| crystal | symmetry | case | method | remark | result | observed |
|---|---|---|---|---|---|---|
| triclinic CdHg5Te6 | No. 1 | - | M06 | - | theoretical widest gap near the Fermi level 0.647 eV; theoretical gap between filled and empty levels 0.647 eV | - |
| FeRh4Si2 | R-3m | Zn substituting for Fe, 1 in 4 | PET-OMat-S (machine-learned potential) | - | substitution energy -0.74 eV | - |
| orthorhombic Cr4BC | No. 43 | - | PET-OMat-S (machine-learned potential) | - | volume 9.1 Å³ per atom | - |
| orthorhombic silver aluminate | No. 33 | B-for-Al substitution, 1 out of 8 | HSE06 | - | theoretical widest gap near the Fermi level 2.370 eV; theoretical gap between filled and empty levels 2.370 eV | undoped AgAlO2 (Pna21): band gap 2.8 eV (powder) |
| monoclinic Zr10MnSb5 | No. 5 | - | r2SCAN | - | lattice constant a 12.51 Å; lattice constant b 11.19 Å; lattice constant c 5.581 Å | - |
| epsilon-dititanium nitride | No. 136 | Nb-for-Ti substitution, 1 out of 16 | r2SCAN+SOC | - | density of states within about 0.4 eV of the Fermi level 0.463 states/eV per atom | - |
| orthorhombic Ir2Ni | No. 62 | (001) face, 7.9 Å slab | HISS | doubtful: it includes the strain energy of another functional's geometry | surface energy 2.74 J/m² | - |
| scheelite-type calcium molybdate | - | Lu-for-Ca substitution, 1 out of 8 | WC | doubtful: the moment doesn't fit the electron count, so bands are partly filled on this k-mesh | net spin moment of the cell 0.886 μB; largest spin moment on one atom 0.256 μB | - |
| monoclinic Sc2Br2Cl | No. 12 | neutral interstitial Li atom, calculated in a cell of 30 atoms | r2SCAN+rVV10 | doubtful | net spin moment of the cell 0.382 μB; largest spin moment on one atom 0.101 μB | - |
| rhombohedral CoPd3Ni3 | No. 160 | (11-20) face, 3.9 Å slab | PBEsol | - | density of states within about 0.2 eV of the Fermi level 1.597 states/eV per atom; spin polarisation near the Fermi level -68.61 %; largest spin moment on one atom 1.999 μB | - |
| tetragonal Zr4ZnGa | No. 124 | - | r2SCAN+SOC | - | density of states within about 0.4 eV of the Fermi level 1.108 states/eV per atom | - |
| Zn3Hg2Se2Te3 | Imm2 | - | MACE-MPA-0 (machine-learned potential) | - | shear modulus (Hill average) 17.35 GPa; Young's modulus (Hill average) 45.74 GPa; highest zone-centre vibration of the computed cell 186.7 cm⁻¹; energy of mixing from Zn5Se2Te3 and Hg5Se2Te3 in the Imm2 structure 13.04 meV/atom; Poisson's ratio (Hill average) 0.318; longitudinal speed of sound in a polycrystal 3.205 km/s | - |
| rhombohedral Pt3Ni | No. 166 | - | HSE03 | - | magnetic moment 0.49 μB per atom | - |
| hexagonal Sc2PAs | No. 194 | (11-20) face, 3.8 Å slab | HSE06 | - | theoretical smallest direct gap 1.786 eV | - |
| monoclinic Sr2Ni2As2N | No. 12 | (010) face, 5.9 Å slab | HSEsol | - | work function 3.87 eV | - |
| UPt3 | P63/mmc | (0001) surface, 5.0 Å film | rVV10 | - | density of states within about 0.2 eV of the Fermi level 1.420 states/eV per atom; spin polarisation near the Fermi level 73.22 %; largest spin moment on one atom 1.711 μB | - |
| orthorhombic bismuth oxysulfide | No. 58 | (001) face, 7.6 Å slab | PBEsol | - | electron affinity 3.34 eV | - |
| MgScMoO4 | Imma | Ta substituting for Mo, 12.5% Ta | r2SCAN | doubtful: the cells may differ in a second way, such as a distortion that only some of them made, so their differences needn't come from the stated change | mean distance from the doped site to its 6 nearest neighbours 2.038 Å | - |
| monoclinic Rb2CuAgZn2S4 | No. 12 | - | r2SCAN | doubtful | hole mass (harmonic mean over directions) 0.877 m_e | - |
| orthorhombic MgPtPdAu | No. 47 | neutral Pd on the Pt site, 32-atom host supercell, chemical potentials taken from the elemental phases | r2SCAN+SOC | - | formation energy -0.02 eV | - |
| triclinic TaNbC2 | No. 2 | neutral C vacancy (site 2 of 5), 32-atom host supercell, chemical potentials taken from the elemental phases | r2SCAN | - | formation energy 0.48 eV | - |
| trigonal Mg3Cu8In | No. 156 | Ca-for-Mg substitution (next to 12 Cu, 1 In and 3 Mg), 1 out of 9 | PET-OMat-S (machine-learned potential) | - | substitution energy -0.07 eV | - |
| InGa2Al3P6 | P-4m2 | neutral Ga interstitial, 24-atom cell | DD-RSH-CAM | doubtful | net spin moment of the cell 0.000 μB; largest spin moment on one atom 0.000 μB | - |
| orthorhombic Y3VO7 | No. 20 | neutral O vacancy (site 1 of 5), calculated in a cell of 44 atoms | WC | - | net spin moment of the cell 2 μB; largest spin moment on one atom 0.831 μB | - |